DFT results

Re2P [Pnma] by r2SCAN, Reuss's bound at 300 K → bulk modulus 303 GPa; vs measured: bulk modulus = 304 GPa (powder)
sylvanite AgAuTe₄ by r2SCAN+D3, Reuss's bound, as under hydrostatic pressure → bulk modulus 34 GPa; vs measured: bulk modulus = 41.1 GPa (low-pressure monoclinic P2/c, single crystal, 300 K, high-pressure XRD)
dwornikite (NiSO₄·H₂O) by r2SCAN+U, Reuss's bound, as under hydrostatic pressure → bulk modulus 63 GPa; vs measured: bulk modulus = 60 GPa (monoclinic kieserite type (alpha), high-pressure crystallography)
orthorhombic CaO₃Sn by r2SCAN+rVV10 → bulk modulus 170 GPa; vs measured: bulk modulus = 166 GPa (powder, ultrasonic interferometry)